Computed values

When AlP (F-43m) is measured, the electronic permittivity is 7.54. When AlP (zincblende, F-43m) is measured, the refractive index is 3 (at 500 nm). At the DFT (LDA) level, wurtzite AlP (P63mc) shows a lowest optical phonon at the zone centre (negative if imaginary) of 100.2 cm⁻¹, a mean electronic relative permittivity of 8.408, a long-wavelength refractive index (mean over directions) of 2.900 and a birefringence (extraordinary less ordinary index) of 0.064.